{"compound": "Al3InAs4", "space_group": "P-43m", "method": "r2SCAN+D3(BJ)-ATM", "average volume per atom [Å3/atom]": 23.9}
{"compound": "Hf1 S2 Se2 Ti1", "system": "In substitutional on Hf (In_Hf) in a sheet, doped with 16.7% indium", "method": "PBE", "E_vac − E_F [eV]": 5.78}
{"compound": "W12TaMo", "space_group": "P-1", "method": "EAM (force field)", "polycrystalline transverse sound velocity [km s⁻¹]": 2.832, "Debye characteristic temperature from elastic data [K]": 373.2}
{"compound": "Cd2 S1 Se2 Zn1", "space_group": "Cm, #8", "system": "neutral Se-on-S antisite (Se_S), 30-site supercell", "method": "PBE", "mean outward NN displacement Δr around the defect [Å]": 0.092, "maximum atomic displacement in the host lattice [Å]": 0.114}
{"compound": "Cd1 Hg1 Te3 Zn1(010)", "space_group": "Imm2, #44", "system": "4.5-Å-thick slab", "method": "HSE06@PBE", "ionization potential (IP) [eV]": 5.62}
{"compound": "ordered CuSe₀.₅Te₀.₅", "space_group": "Pmm2, #25", "system": "In substitutional on Cu (In_Cu) (8-fold site), 1 out of 16", "method": "PBE+D3(BJ)", "lattice constant a [Å]": 3.140, "lattice parameter b [Å]": 3.994, "c [Å]": 6.417, "average nearest-neighbor distance at the 8-coordinate dopant site [Å]": 2.837, "relative change in mean atomic volume [%]": 3.970}
{"compound": "Hf1 Si4 Ti1 Zr2", "space_group": "Pm, #6", "system": "neutral missing Hf atom (V_Hf), 32-atom supercell, elemental reference states", "method": "SevenNet-0 (machine-learned potential)", "formation energy E_f [eV]": 3.00}
{"compound": "zinc blende cadmium selenide", "method": "PBE", "computed band-gap energy [eV]": 0.46, "experimental value": "band gap 1.7 eV (zincblende, 300 K)"}
{"compound": "SrMgSeTe", "space_group": "R3m", "method": "MS2", "computed maximum gap around the Fermi energy [eV]": 2.348, "computed energy of the lowest unoccupied state relative to the highest occupied state [eV]": 2.348}
{"compound": "C1 Ca1 F1 K1 O3(112̄0)", "space_group": "P6̄m2, #187", "system": "12.7-Å-thick slab", "method": "PBE+D3(BJ)", "electron affinity χ [eV]": 1.22}
{"compound": "ordered Mg₀.₅Zn₀.₅O(112̄0)", "space_group": "R3̄m, #166", "system": "9.0-Å-thick slab", "method": "HSE06@PBE", "computed smallest direct gap [eV]": 2.881, "experimental value": "Mg0.5Zn0.5O (alloy, P63mc): band gap 4.5 eV (film)"}
{"compound": "GaAl4As5", "space_group": "Cm", "method": "HSE06@PBE", "computed smallest direct gap [eV]": 2.406}
{"compound": "rhombohedral Bi", "space_group": "R-3m", "system": "(10-11) surface, 7.6 Å film", "method": "PBE", "average nearest-neighbor distance [Å]": 3.125, "slab thickness between the outermost nuclei [Å]": 5.525, "shortest nearest-neighbor distance [Å]": 3.125}
{"compound": "Ti₂AlC MAX phase(101̄0)", "space_group": "P6₃/mmc, #194", "system": "8.0-Å-thick slab", "method": "PBE", "average nearest-neighbor distance [Å]": 2.246, "slab thickness between the outermost nuclei [Å]": 6.894, "shortest nearest-neighbor distance [Å]": 2.043}
{"compound": "Al2 W1", "space_group": "Cmmm, #65", "method": "LDA", "lattice constant a [Å]": 3.651, "lattice parameter b [Å]": 11.73, "c [Å]": 4.111, "calculated density [g/cm³]": 8.971, "average nearest-neighbor distance [Å]": 2.641, "shortest nearest-neighbor distance [Å]": 2.623}
{"compound": "ordered Cd₀.₅Zn₀.₅O", "space_group": "Cmmm, #65", "method": "PBE+D3", "average volume per atom [Å3/atom]": 15.1}